DFT results

SnGe7 (Cm), at 0.5 GPa
functional: PBE
calculated E$_{gap}$: 0.0 eV
measured: SnGe7 (alloy, Fd-3m): band gap 0.44 eV (film, 295 K, micro-photoluminescence peak of the direct band-edge emission)

PbS2O5 (P21/c), +3% biaxial strain in the (001) plane, other dimensions held
functional: HSE06@PBE
calculated E$_{gap}$: 5.0 eV

SrTiO3 (P4mm)
functional: HSE06
calculated E$_{gap}$: 3.3 eV
measured: SrTiO3 (perovskite, Pm-3m): band gap 3.25 eV (indirect)

thiospinel Ir$_2$CuS$_4$ (Fd$\bar{3}$m, #227), -1.5% (001) biaxial strain
functional: PBEsol
calculated E$_{gap}$: 0.0 eV
measured: unstrained Ir2CuS4 (triclinic charge-ordered low-temperature phase, P-1): band gap 0.15 eV (single crystal, infrared reflectance)

PbYPI2 (P-6m2)
functional: PBE0
calculated E$_{gap}$: 1.7 eV

rhombohedral ordered W$_{0.5}$Mo$_{0.5}$S$_2$ (R3m, #160), biaxially strained by +2.25% in the (0001) plane, cell otherwise fixed
functional: GFN1-xTB (tight binding)
remark: doubtful: it relaxed to a cell whose proportions differ from the given one's by over 8%
calculated E$_{gap}$: 0.5 eV
measured: W0.5Mo0.5S2 (R3m): band gap 2.2 eV (nanostructure, 1 layer, 295 K, scanning tunnelling spectroscopy)

tetragonal In$_2$CuPS$_2$ (I$\bar{4}$m2, #119), under an applied pressure of 3 GPa
functional: HSE06
calculated E$_{gap}$: 1.1 eV

monoclinic PbBa$_2$GeF$_{12}$ (C2/m, #12), -4.5% axial strain along [010] at fixed cross-section
functional: LDA
calculated E$_{gap}$: 3.3 eV

triclinic CdZnPt$_2$F$_{12}$ (cadmium zinc platinum fluoride) (P$\bar{1}$, #2)
functional: PBEsol0
calculated E$_{gap}$: 4.9 eV

GeBiSbSe4 (I-4m2)
functional: r2SCAN
calculated E$_{gap}$: 0.0 eV

zinc-blende GaAs (F$\bar{4}$3m, #216)
functional: GW (G0W0@PBE)
calculated E$_{gap}$: 1.0 eV
measured: band gap 1.42 eV (sphalerite, 298 K)

Pb2ZrTiO6 (P4mm)
functional: GW (G0W0@PBE)
calculated E$_{gap}$: 3.0 eV

hexagonal intermetallic CuPt (P$\bar{6}$m2, #187), lattice fixed to that of NiPt
functional: PBEsol
calculated E$_{gap}$: 0.0 eV

4H-SnSe$_2$, biaxially strained by -4.5% in the (0001) plane, cell otherwise fixed
functional: PBE+D3(BJ)
calculated E$_{gap}$: 0.0 eV
measured: unstrained SnSe2 (trigonal, P-3m1): band gap 0.97 eV (indirect)

cubic KAlZr$_2$O$_6$ (potassium aluminum zirconium oxide) (Fm$\bar{3}$m, #225)
functional: TPSS
calculated E$_{gap}$: 0.0 eV

orthorhombic ordered Mo$_{0.5}$W$_{0.5}$ (Cmm2, #35)
functional: PBEsol
calculated E$_{gap}$: 0.0 eV